GaClBr2 (space group No. 1) was studied in DD-RSH-CAM+SOC, where its calculated smallest direct gap equals 5.163 eV.
Within HSE06, Zn4SSeTe2 (space group No. 160) is found to have a calculated smallest direct gap of 1.382 eV.
Within HSE06, Li6PO5Cl (space group F-43m) is found to have a calculated smallest direct gap of 7.322 eV.
Cs2MgH4 (space group I4/mmm) (-0.8% uniaxial strain along [100]) was studied in DD-RSH-CAM, where its calculated smallest direct gap equals 5.471 eV.
Mg3NSb (space group Pm-3m) was studied in HSE06, where its calculated smallest direct gap equals 1.601 eV. As measured, Mg3NSb (Pm-3m) has a smallest direct gap of 1.3 eV (film, 295 K, optical absorption onset).
cristobalite-type AlPO4 (space group I-4) (-3% biaxial strain in the (001) plane, other dimensions held) was studied in PBEsol, where its calculated smallest direct gap equals 5.922 eV.
CaHSCl (space group P63mc) (on the lattice of SrHSCl) was studied in HSE06, where its calculated smallest direct gap equals 5.188 eV.
iodine trifluoride (space group No. 36) was studied in r²SCAN+D3(BJ) (remark: doubtful), where its calculated smallest direct gap equals 1.999 eV.
KSc2NbO6 (space group No. 146) (fixed KLu2NbO6 cell) was studied in HSE06, where its calculated smallest direct gap equals 5.061 eV.
Within LDA, NaTaOCl4 (space group No. 5) (ε_biax = -2.4% in the (100) plane) is found to have a calculated smallest direct gap of 2.575 eV.
CdZnS2 (space group No. 31) was studied in HSEsol, where its calculated smallest direct gap equals 2.396 eV.
Na2PbGeCl6 (space group No. 146) was studied in evGW@r²SCAN, where its calculated smallest direct gap equals 6.541 eV.
CuTaO3 (space group R-3c) was studied in DD-RSH-CAM, where its calculated smallest direct gap equals 3.236 eV. Experimentally, CuTaO3 (R-3c) has a band gap of 2.23 eV (powder, diffuse reflectance).
PbHg2MgTe4 (space group No. 82) was studied in r²SCAN, where its calculated smallest direct gap equals 1.501 eV.
CdS (space group R3m) was studied in revPBE0, where its calculated smallest direct gap equals 2.968 eV. In experiments on CdS (P63mc), the band gap is 2.4 eV (bulk).
M'-LuTaO4 (space group P2/c) (-1.2% biaxial strain in the (100) plane) was studied in DD-RSH-CAM, where its calculated smallest direct gap equals 7.220 eV.